Computed values

Compound	Space group	Case	Method	Result	experiment
rhombohedral ordered In₀.₅Al₀.₅P	R3m, #160	+3% isotropic strain within the (112̄0) plane	GW (G0W0 from HSE06)	theoretical smallest direct gap 1.906 eV	In0.5Al0.5P (zincblende random alloy, F-43m): smallest direct gap 2.6 eV (film, low-temperature optical absorption)
tetragonal In₄TaHf	P4/mmm, #123	-1% isotropic strain within the (001) plane	MS2	density of states within about 0.2 eV of the Fermi level 0.434 states/eV per atom	-
tetragonal CdRhHf₄	P4/mmm, #123	constrained to the Hf₄RhIn lattice	TPSS	density of states within about 0.2 eV of the Fermi level 0.682 states/eV per atom	-
monoclinic Pb₃Sn₅Si₂	Cm, #8	-	HISS	theoretical band gap 0.00 eV	-